1. AlHf2 [I4/mmm]: PBEsol bulk modulus B 118 GPa
2. ordered Sb2S1.5Se0.5Te [R3m]: r²SCAN+D3(BJ) wavenumber of the lowest-lying optical phonon at the Brillouin zone centre (negative if imaginary) 12.89 cm^-1
3. HfSc2C2 [Immm]: MACE-MPA-0 (machine-learned potential) wavenumber of the lowest-lying optical phonon at the Brillouin zone centre (negative if imaginary) 145.5 cm^-1
4. magnesium metasilicate [Ibam]: GW (G0W0@r²SCAN) theoretical VBM–CBM gap 7.38 eV; vs measured: MgSiO3 (enstatite, Pbca): band gap = 8.8 eV (300 K, normal-incidence specular reflectance)
5. Lu2AsBi [R-3m]: HSE06 density of states N(E) averaged over approximately EF ± 0.2 eV 0.116 states/eV per atom, isotropic shear modulus μ (Hill approximation) 47.19 GPa, isotropic Young's modulus in the Voigt–Reuss–Hill (VRH) scheme 115.6 GPa, C11 125.6 GPa, C12 34.23 GPa, C13 47.20 GPa
6. BaAuInGa2 [Imm2]: PBEsol polycrystalline longitudinal sound velocity 3.425 km/s, polycrystalline shear wave velocity 1.826 km/s, θD from elastic constants 211.6 K
7. KLiCu2Br4 [I222], +0.5% uniaxial strain along [010]: HSE06 unit-cell parameter a 6.818 angstrom, cell parameter along the b axis 8.092 angstrom, c 8.563 angstrom, density ρ 3.464 g/cc, average nearest-neighbour interatomic distance 2.471 angstrom, minimum first-shell coordination distance d_min of Cu 2.282 angstrom
8. ordered Fe2Ga0.5Al0.5Sn [Pmmm]: LDA density of states N(E) averaged over approximately EF ± 0.2 eV 1.034 states/eV per atom, spin polarisation near the Fermi level -6.66 %, largest single-site spin moment (m_max) 0.097 μ_B
9. Pb2Y [Cmcm]: LDA V/N 26.2 Å³ per atom; vs measured: volume = 27.77 Å³/atom (diffraction)
10. W4Se5STe2 [P1]: HSE06+D3(BJ) bulk modulus B 70 GPa
11. Fe2BaSb2 [I4/mmm]: TM (remark: not the ground state) density of states N(E) averaged over approximately EF ± 0.2 eV 0.749 states/eV per atom, spin polarisation near the Fermi level -43.14 %, largest single-site spin moment (m_max) 2.574 μ_B
12. VZn2AcN4 [I-42m], -2% [001] uniaxial strain: MACE-MPA-0+D3(BJ) (machine-learned potential) total energy per atom referenced to zero strain 1.646 meV/atom, uniaxial stress (+ tensile, − compressive) -2.014 GPa
13. PtRuP [F-43m]: HSE06 V/N 14.2 Å³ per atom
14. ZrCdSeO6 [P312]: LDA C33 140.4 GPa, C44 30.84 GPa, Poisson's ratio νH in the Hill approximation 0.347, polycrystalline longitudinal sound velocity 5.738 km/s, polycrystalline shear wave velocity 2.778 km/s, θD from elastic constants 405.1 K
15. ordered Sn0.25Si0.75S2 [P-4]: HSE06 theoretical VBM–CBM gap 3.65 eV
16. CaSiP2 [I-42d]: PBEsol orientationally averaged effective hole mass (harmonic average) 0.378 m0, frequency of the highest optical mode at Γ in the computed cell 506.4 cm^-1
17. AlGaSe3 [Cc]: SCAN+rVV10 enthalpy of formation -0.79 eV per atom
18. RuFe2Nb9 [C2/m], +1% biaxial strain parallel to (001): HSE06 theoretical VBM–CBM gap 0.00 eV
19. Ni2Mo [P6/mmm]: EAM (force field) (remark: without LO-TO splitting) top zone-centre optical mode 259 cm^-1
20. Al2RhZr [Cmcm]: PET-OMat-S (machine-learned potential) enthalpy of formation -0.78 eV per atom
21. InYTe2 [Amm2]: PET-MAD-S 1.6 (machine-learned potential) bulk modulus B 46 GPa
22. In2AgLiSeS3 [P1]: MACE-MPA-0+D3(BJ) (machine-learned potential) V/N 24.0 Å³ per atom
23. Pb2Se3 [R-3m]: LDA enthalpy of formation -0.29 eV per atom
24. RuMnTiHf [P4mm]: r2SCAN V/N 15.2 Å³ per atom